{"compound": "orthorhombic HI (hydrogen iodide)", "space_group": "Cmc21, #36", "system": "at a pressure of 1 GPa", "method": "PET-OMAD-S+D3(BJ) (machine-learned potential)", "remark": "without LO-TO splitting", "maximum zone-center phonon frequency (no LO-TO splitting) [cm⁻¹]": 1235}
{"compound": "trigonal MgMoTeO6 (magnesium tellurite molybdate)", "space_group": "P312, #149", "measured": "MgMoTeO6 (P21212): volume 13.12 Å³/atom (296 K, diffraction)", "method": "SevenNet-l3i5 (machine-learned potential)", "mean atomic volume [Å^3/atom]": 12.1}
{"compound": "rocksalt tin monophosphide", "space_group": "Fm-3m, #225", "method": "SCAN", "remark": "doubtful", "DOS within ~0.4 eV of EF [states/eV per atom]": 0.329}
{"compound": "Li2AuCu3", "space_group": "P4/mmm", "method": "optPBE-vdW", "remark": "doubtful: the cell is unstable against strain in DFT", "elastic modulus C11 [GPa]": 39.60, "elastic modulus C12 [GPa]": 74.11, "elastic modulus C13 [GPa]": 67.53, "elastic modulus C33 [GPa]": 100.1, "elastic modulus C44 [GPa]": 32.42}
{"compound": "cubic KBaAs", "space_group": "F-43m, #216", "method": "N12-SX", "calculated smallest valence-to-conduction band gap at the same k-point [eV]": 2.012}
{"compound": "Ca3SnF2", "space_group": "Cmcm", "system": "-0.8% biaxial strain in the (001) plane", "method": "r2SCAN", "mean atomic volume [Å^3/atom]": 22.6}
{"compound": "monoclinic YClBr2", "space_group": "C2/m, #12", "method": "PET-MAD-S 1.6+D3(BJ) (machine-learned potential)", "min. optical phonon freq. at Γ (imag. as negative) [cm⁻¹]": 43.38}
{"compound": "BeHgS2", "space_group": "R3m", "method": "AFQMC", "cohesive energy (E_coh) [eV/atom]": 3.150}
{"compound": "triclinic HfSnTe4", "space_group": "P-1, #2", "method": "rVV10", "remark": "doubtful: it relaxed to a cell whose proportions differ from the given one's by over 8%", "DOS within ~0.4 eV of EF [states/eV per atom]": 0.559}
{"compound": "monoclinic SbNbO4", "space_group": "P21/c, #14", "measured": "SbNbO4 (Pna21): band gap 3.1 eV (powder)", "method": "DD-RSH-CAM", "calculated energy band gap [eV]": 4.06}
{"compound": "trigonal BaTiNb2O8", "space_group": "P-3m1, #164", "method": "r2SCAN+D3(BJ)", "average high-frequency dielectric constant": 3.879, "static refractive index n(0) averaged over directions": 1.970, "birefringence (ne − no)": -0.065}
{"compound": "cubic In4BiSb3", "space_group": "P-43m, #215", "method": "CAM-B3LYP", "calculated smallest valence-to-conduction band gap at the same k-point [eV]": 1.690}
{"compound": "tetragonal InGa2AlSb4", "space_group": "I-4, #82", "system": "+2% [110] uniaxial strain", "method": "PBEsol", "mean atomic volume [Å^3/atom]": 30.4}
{"compound": "Sr2STe", "space_group": "P4/mmm", "system": "on the lattice of Ba2STe", "method": "HSE06", "remark": "without LO-TO splitting", "maximum zone-center phonon frequency (no LO-TO splitting) [cm⁻¹]": 130}
{"compound": "cubic CsRbCdZnF6", "space_group": "F-43m, #216", "method": "GAM", "Hill-averaged shear modulus GH [GPa]": 28.02, "aggregate Young's modulus Y (VRH) [GPa]": 72.81, "maximum phonon frequency at Γ (simulation cell) [cm⁻¹]": 440.3, "ΔE_mix vs. Fm-3m Rb2CdZnF6 and Fm-3m Cs2CdZnF6 [meV per atom]": 2.577, "Poisson's ratio νH in the Hill approximation": 0.299, "vL (polycrystal) [km s⁻¹]": 4.431}
{"compound": "rhombohedral Ga2Al3N3P2", "space_group": "R3m, #160", "method": "SevenNet-0 (machine-learned potential)", "remark": "without LO-TO splitting", "maximum zone-center phonon frequency (no LO-TO splitting) [cm⁻¹]": 677}